| formula | space group | functional | remark | calculated band-gap energy [eV] | lab value |
|---|---|---|---|---|---|
| KLiCuPO4 | C2, monoclinic | DFT-HSE06 | - | 3.62 | - |
| CdZn4O5 | Pna2_1, orthorhombic | DFT-HSE06 | - | 2.09 | - |
| Pr2HfS5 | Pnma, orthorhombic | DFT-HSE06 | 4f levels left out | 1.79 | - |
| CaAc2ZrTe6 | P2_1/c, monoclinic | DFT-HSE06 | - | 1.29 | - |
| Ba3Ir2O9 | P6_3/mmc, hexagonal | DFT-HSE06 | - | 2.25 | - |
| LiNiSn | F-43m, cubic | DFT-r2SCAN | - | 0.00 | - |
| Ca4TiSn3O12 | R3c | DFT-HSE06 | - | 4.85 | - |
| cubic perovskite BaSnO3 | - | DD-r2SCANH with spin-orbit coupling | - | 3.54 | band gap = 3.17 eV (cubic perovskite, single crystal, 5 K, optical absorption) |